A15 triniobium aluminide in #223 by r2SCAN+D3 => longitudinal speed of sound 5.47 km/s, transverse speed of sound 2.22 km/s, Debye temperature 280 K [expt.: longitudinal speed of sound 5.76 km/s (polycrystal, 300 K), Debye temperature 290 K]
zircon-type lutetium orthovanadate in #141 by r2SCAN+rVV10 (remark: without LO-TO splitting) => top optical phonon 929 cm⁻¹ [expt.: highest zone-centre phonon 900 cm⁻¹ (single crystal, polarized micro-Raman spectroscopy)]
orthorhombic perovskite strontium hafnate in #62 by HSE => volume 13.7 Å³ per atom
rock-salt lanthanum antimonide in #225 by rev-vdW-DF2 => lattice constant a 6.506 Å [expt.: a = 6.48 Å (NaCl type (B1))]
antifluorite lithium telluride in #225 by rVV10 => computed band gap 2.39 eV
orthorhombic dimolybdenum carbide by GGA-PBE => lattice constant a 4.744 Å, lattice constant b 6.061 Å, lattice constant c 5.222 Å [expt.: a = 4.737, b = 6.032, c = 5.202 Å (powder XRD, on the paper's own axes)]
potassium blue bronze (K$_{3}$Mo$_{10}$O$_{30}$) by BEEF-vdW => longitudinal speed of sound 4.67 km/s, transverse speed of sound 2.74 km/s, Debye temperature 331 K [expt.: K0.30MoO3 (alloy, C2/m): Debye temperature 320 K (calorimetric, low-temperature specific heat)]
cubic diamond (carbon) by GGA-PBEsol => electronic permittivity 5.87 [expt.: electronic permittivity 5.66 (diamond)]
titanium tin carbide MAX phase by r2SCAN+D3 => lattice constant a 3.145 Å, lattice constant c 13.660 Å [expt.: a = 3.163, c = 13.679 Å (211 MAX phase)]
rock-salt lead selenide, based on the r²SCAN-rVV10 crystal structure by G₀W₀@r2SCAN => computed least direct gap 0.89 eV [expt.: smallest direct gap 0.29 eV (rocksalt, 300 K)]
niobium iron antimonide half-Heusler by RPBE => elastic constant C33 296 GPa, elastic constant C44 63.2 GPa, elastic constant C66 63.2 GPa
Ta$_{4}$AlC$_{3}$ MAX phase, with r2SCAN cell and atomic positions by RPA => bulk modulus 246 GPa [expt.: bulk modulus 261 GPa (high-pressure X-ray diffraction)]